## AgInSe2 (P3m1), (10-10) slab
r2SCAN+rVV10 results
remark: may be polar
surface energy: 0.47 J/m²

## BiNi2MoO4NF2 (Cm), (31-1) surface
r2SCAN+rVV10 results
surface energy: 0.87 J/m²

## Co3Se4 (P2/m)
r²SCAN results
energy of formation: -0.29 eV per atom
lab value: Co0.75Se (alloy, γ): formation enthalpy -71.4 kJ/mol (873 K result recalculated to 298 K with estimated heat capacity, isopiestic vapour pressure)

## Mn2TeSe (P-6m2)
r²SCAN results
volume: 22.1 Å³ per atom

## NdPd3H4 (P-421m)
HSE06+D3 results
remark: 4f levels left out
theoretical least direct gap: 0.34 eV

## C3MnTa4 (P63/mmc), (10-12) slab
r²SCAN results
surface energy: 2.56 J/m²

## Na3BiO4 (P2/c), (021) surface
r²SCAN results
surface energy: 0.76 J/m²

## HgAs2O6 (P-31m)
r2SCAN+rVV10 results
energy of formation: -1.21 eV per atom

## CoFe3In3SnO12 (P63mc)
r2SCAN+U results
gain of a spin spiral over the lowest collinear order: 16.6 meV per magnetic atom
twist of the spin spiral: 360 ° per nm
period of the spin spiral: 10 Å
angle from collinear of the spiral's nearest spins that turn: 61 °

## CoFe2Ge (P4/mmm)
r²SCAN results
largest atomic moment: 2.88 μB
magnetisation: 1.73 T
size of the spin polarisation at Fermi level: 45 %
lead of parallel spins over the best other order: 67.2 meV per magnetic atom
lab value: CoFe2Ge (F-43m): saturation moment per atom 1.25 μB (polycrystal, 5 K, SQUID magnetometry at 5 T)

## C2CoNa2O6 (R-3)
r2SCAN+U results
volume: 10.4 Å³ per atom

## O4Sn2Th (I4/mmm)
r2SCAN+rVV10 results
density: 7.74 g/cm³
cohesive energy: 6.11 eV/atom